Calculated properties

Compound & Space group & Functional & Result & measured \\
\hline
hexagonal GaTe & P63/mmc & Boltzmann equation in r²SCAN+rVV10 & fraction of the phonon thermal conductivity carried by interband tunneling at room temperature (r2SCAN BTE) 0.30 %; max/min LTC anisotropy at room temperature (DFT-r2SCAN + BTE) 10.01; lattice contribution to the thermal conductivity along the least conducting axis at room temperature, calculated by solving the BTE with the r²SCAN functional 1.79 W/mK; mean fractional phonon linewidth at room temperature from r²SCAN Boltzmann transport calculations 0.63 %; Tr(κ$_L$)/3 at room temperature from DFT (r2SCAN) and the Boltzmann transport equation 12.54 W/mK & GaTe (C2/m): thermal conductivity = 8 W/(m K) (single crystal, 300 K, laser flash) \\
orthorhombic BiY$_3$O$_7$ & No. 63 & r2SCAN & lattice thermal conductivity κ$_a$ at room temperature from r2SCAN BTE calculations 2.61 W/mK; r2SCAN lattice thermal conductivity κ$_L$ in the b direction at room temperature from the phonon Boltzmann equation 2.45 W/mK; phonon thermal conductivity along the c axis at room temperature from r2SCAN Boltzmann transport calculations 3.39 W/mK; phonon MFP at 50% of cumulative κ$_L$ at room temperature from the Boltzmann transport equation with r2SCAN 27.6 nm; directionally averaged lattice thermal conductivity κ$_l$ at room temperature for a monoisotopic composition (Peierls–Boltzmann equation, r2SCAN) 2.82 W/mK; r2SCAN BTE 4ph share of heat-carrying phonon scattering at room temperature 19.4 % & - \\